Computed values

crystal	symmetry	case	theory	result	lab value
Hg3V2O6	P-1	carriers: electrons	HSE	effective mass m* of electrons along the axis of smallest mass from the HSE06 hybrid functional 0.34 m₀; HSE06 electron effective mass along the heaviest direction 1.70 m₀; assured electron DOS mass m_de calculated with the HSE06 hybrid functional 0.88 m₀; electron complexity factor (HSE06) 1.7; assured HSE06 conduction-band complexity factor 1.7; smallest HSE06 direct gap between the first and second conduction bands near the band edge 0.07 eV	-
AgIn4Se5	I4/m	-	r²SCAN	net magnetization 0.00 μB per atom	-
CsCu3Se3	P63/mcm	-	r2SCAN+rVV10	net magnetization 0.00 μB per atom	-
In3GaS4	Pm	-	r²SCAN	dn_avg/dP 101.76 10⁻³ per GPa; max. stress optical coefficient (SOC) 44.1 per TPa; maximum M_2 (longitudinal acoustic mode) 427.59 10⁻¹⁵ s³/kg; max. Brillouin FOM (n⁷p²/ρv) 5211.2 10⁻⁹ m² s/kg	-
PtZn4	I4/m	-	r²SCAN	net magnetization 0.00 μB per atom	-
Y2O2Te	I4/mmm	temperature: 300, grain: 50	Boltzmann equation in PET-MAD, on a structure that the potential relaxed and DFT didn't	mean LTC in 50 nm grains at room temperature from Boltzmann transport calculations using a machine-learned force field 6.80 W/mK	-
BiCuS2	Pnma	-	HSE06+D3	average volume per atom 20.9 A^3/atom	volume 21.81 Å³/atom (diffraction)
KNa4Ca4V4O16F	I-4	-	r2SCAN, at 300 K with vibrations	r2SCAN volume at room temperature including vibrational effects 13.80 A^3/atom	-
BaPt	Fm-3m	(100) surface plane	r²SCAN	surface formation energy 0.38 J m⁻²	-
BaNi2P8	Imm2	(011) surface plane, nonmagnetic calculation	r²SCAN	surface formation energy 0.28 J m⁻²	-
Ti2V2O9	C2/c	-	r²SCAN	calculated VBM–CBM gap 1.92 eV	-
Cu21OTe16	Pm	-	r²SCAN	ratio of the second-largest to the largest principal plasma energy 0.89; solar absorptance of a flat surface 52 %; T_vis (daylight, 10 nm thick film) 58 %; −Re(ε)/Im(ε) at a wavelength of 633 nm 0.00; R at 633 nm 24 %; difference in %R between polarizations (λ = 633 nm) 7 points	-
Sr5Al2Sb6	Pbam	(041) surface	r2SCAN+rVV10	surface formation energy 0.67 J m⁻²	-
Li5SbO5	C2/m	-	DD-r2SCANH with spin-orbit coupling	calculated VBM–CBM gap 6.77 eV	-
Ag2NbSbO6	R-3	(10-14) surface	r²SCAN	surface formation energy 1.05 J m⁻²	-
AuBSe2	Pna21	(120) surface plane	r²SCAN	surface formation energy 0.14 J m⁻²	-
CdI	P-3m1	-	r2SCAN+rVV10	average volume per atom 37.1 A^3/atom	-
Al2O3	Cm	-	HSE	E_f -3.12 eV atom⁻¹	Al2O3 (α (corundum), R-3c): formation enthalpy -1669.8 kJ/mol (298 K)
LaCu7O12	Im-3	-	r2SCAN+U	crystallographic density D_x 6.62 g/cm^3; signed distance to the hull of all other phases (positive above) 83 meV/atom	-
TlF	P4/nmm	carriers: holes	HSE	minimum same-k energy spacing between the topmost valence band and the next near the valence band maximum in HSE06 1.25 eV	-
Tm5Mg2S8	I4/mmm	(001) surface plane	r²SCAN	surface formation energy 0.66 J m⁻²	-
MnHg2In4Sn2	P2/m	-	r²SCAN	E_f 0.02 eV atom⁻¹	-
BaC6F	P63/mmc	-	r²SCAN	bulk elastic modulus 142 GPa	-
ZnSb2O6	P42/mnm	-	strained cells' levels (r2SCAN, without spin-orbit coupling)	electron DP constant 9.9 eV	-
HgSO4	Cmcm	-	HSE	calculated VBM–CBM gap 3.06 eV	HgSO4 (Pmn21): band gap 4.13 eV (298 K, UV-Vis-NIR transmittance)
BaNiC2	P41	temperature: 600, bands: hse06, carriers: electrons, doping: 19	perturbation theory (r2SCAN)	ε_inf specified in the AMSET settings 10.7	-
TiMoRe2	Fm-3m	-	GGA-PBEsol	bulk elastic modulus 296 GPa	-
Sc8N7	Fm-3m	-	r²SCAN	room-temperature resistivity 20.9 uOhm cm	-
MgGeN2	I-42d	-	r2SCAN+rVV10	E_f -0.76 eV atom⁻¹	-
MgCu	Pm-3m	-	r²SCAN	average volume per atom 15.2 A^3/atom	-
Cs3CuSiTe3Se	Cm	-	r²SCAN	average volume per atom 40.6 A^3/atom	-
LuI3	R-3c	-	r²SCAN	crystallographic density D_x 5.71 g/cm^3; signed distance to the hull of all other phases (positive above) 81 meV/atom; crystal binding energy relative to isolated atoms 3.50 eV atom⁻¹	LuI3 (BiI3 type, R-3): density 5.6 g/cm³ (single crystal)